Calculated properties

- VPd3 (space group Pm-3m), +1.6% biaxial strain in the (111) plane: SCAN+rVV10 (remark: not the ground state) cell volume per atom 14.5 A^3/atom; vs experiment: unstrained VPd3 (I4/mmm): volume 14.34 Å³/atom (diffraction)
- tetragonal LiZn₂AlSe₄ (space group I4̄): r²SCAN+D3(BJ) electron effective mass m* 0.19 mₑ